compound	symmetry	theory	result	measured
LiBO2	R-3c	r²SCAN	computed electronic band gap 5.25 eV	LiBO2 (P21/c): optical gap 7.56 eV (vacuum-UV transmission cutoff)
ScPS4	P4/nbm, #125	GW (G0W0 from r2SCAN)	computed electronic band gap 2.46 eV	-
PbTl2Rh3	P6/mmm, #191	GGA-PBEsol	E_form -0.01 eV/atom	-
Ca3La(BO3)3	Amm2	GGA-PBEsol	density 3.60 g/cm³	-
AlPrO3	R-3c, #167	r²SCAN	cell volume per atom 10.7 Å³ per atom	volume 10.78 Å³/atom (diffraction)
ReSc2C2N	P6_3/mmc, #194	r²SCAN	total magnetic moment per atom 0.00 μB/atom	-
CaZrNI3	P21/c	HSE	computed electronic band gap 2.33 eV	-
FeTlO2	I-42d, #122	r²SCAN	max. atomic moment 3.49 Bohr magnetons; volume magnetization μ_0M 0.00 T; energy advantage of parallel spin alignment over the best alternative arrangement -464 meV per magnetic atom	-